{"compound": "AlScN2", "space_group": "P-4m2", "system": "-1% (001) biaxial strain", "method": "LDA", "computed direct gap E_g,dir [eV]": 2.831}
{"compound": "chalcopyrite SnZnN2", "space_group": "I-42d", "method": "GW (G0W0 from r2SCAN)", "computed direct gap E_g,dir [eV]": 0.946}
{"compound": "Ba2AuSb", "space_group": "Fm-3m", "method": "HSE06", "computed direct gap E_g,dir [eV]": 1.355}
{"compound": "In2Ba3O6", "space_group": "I4/mmm", "system": "[110] axis strained uniaxially by -1%", "method": "GGA-PBEsol", "computed direct gap E_g,dir [eV]": 1.536}
{"compound": "Ga2BAs3", "space_group": "I-4m2", "system": "+1.5% (001) biaxial strain", "method": "HSE12", "computed direct gap E_g,dir [eV]": 1.536}
{"compound": "AlGaN2", "space_group": "Pmc2_1", "method": "HSE06", "computed direct gap E_g,dir [eV]": 4.421}
{"compound": "Ga4BAs5", "space_group": "I-4m2", "system": "[100] axis strained uniaxially by -1%", "method": "HSE06", "computed direct gap E_g,dir [eV]": 1.159, "E_strained − E_unstrained [meV/atom]": 0.922, "applied uniaxial stress (σ > 0 for tension) [GPa]": -1.422}
{"compound": "AlInPAs", "space_group": "Pmm2", "system": "[001] axis strained uniaxially by -1.5%", "method": "HSE06", "computed direct gap E_g,dir [eV]": 1.671, "E_strained − E_unstrained [meV/atom]": 1.143, "applied uniaxial stress (σ > 0 for tension) [GPa]": -0.990}
{"compound": "W2InCsO8", "space_group": "P-3m1", "method": "r²SCAN", "computed direct gap E_g,dir [eV]": 5.305}
{"compound": "TiRhBi", "space_group": "F-43m", "method": "LDA", "computed direct gap E_g,dir [eV]": 1.563}
{"compound": "YSr2SbO6", "space_group": "C2/m", "method": "GW (G0W0 from HSE06)", "computed direct gap E_g,dir [eV]": 6.699}
{"compound": "CdZnSSe", "space_group": "Cm", "method": "HSE06", "computed direct gap E_g,dir [eV]": 2.142, "measured": "Cd0.5Zn0.5S0.5Se0.5 (wurtzite, P63mc): band gap 2.43 eV (film, 300 K, optical transmission)"}
{"compound": "Ti2BaSrN4", "space_group": "P4mm", "method": "GW (G0W0 from r2SCAN)", "computed direct gap E_g,dir [eV]": 2.003}
{"compound": "CuAg3Cl4", "space_group": "I-42m", "method": "HSE06", "computed direct gap E_g,dir [eV]": 2.181}
{"compound": "PbSr4S5", "space_group": "I4/mmm", "method": "DD-RSH-CAM", "computed direct gap E_g,dir [eV]": 2.277}
{"compound": "Sn3HgPb2Se6", "space_group": "C2/m", "system": "[010] axis strained uniaxially by -3%", "method": "r2SCAN-L", "remark": "doubtful: the gap is so narrow that the bands may be crossed or inverted", "computed direct gap E_g,dir [eV]": 0.591}
{"compound": "CuGaSiO4", "space_group": "Imma", "system": "on the lattice of CuInSiO4", "method": "mBEEF", "computed direct gap E_g,dir [eV]": 0.154}
{"compound": "Zn2BaO3", "space_group": "Immm", "system": "at the lattice parameters of SrZn2O3", "method": "HLE17", "computed direct gap E_g,dir [eV]": 3.300}
{"compound": "MoN2", "space_group": "P6_3/mmc", "system": "at p = 5 GPa", "method": "BLYP", "computed direct gap E_g,dir [eV]": 1.274}
{"compound": "SiGeO4", "space_group": "I-4m2", "method": "DD-r2SCANH", "computed direct gap E_g,dir [eV]": 8.119}
{"compound": "CdAg2SiS4", "space_group": "I-42m", "method": "HSE06", "computed direct gap E_g,dir [eV]": 2.250, "measured": "CdAg2SiS4 (Pmn21): band gap 2.56 eV (powder, diffuse reflectance)"}
{"compound": "alpha′-Ga2S3", "space_group": "Cc", "system": "+1.2% (001) biaxial strain", "method": "DD-RSH-CAM", "computed direct gap E_g,dir [eV]": 3.546, "measured": "unstrained Ga2S3 (Cc): band gap 2.8 eV"}
{"compound": "GaYF6", "space_group": "R-3", "system": "at the lattice parameters of InGaF6", "method": "GGA-PBEsol", "computed direct gap E_g,dir [eV]": 7.038}
{"compound": "SrLi2Ag2P2", "space_group": "R-3m", "system": "at the lattice parameters of Na2Li2SrP2", "method": "HSE06", "computed direct gap E_g,dir [eV]": 0.650}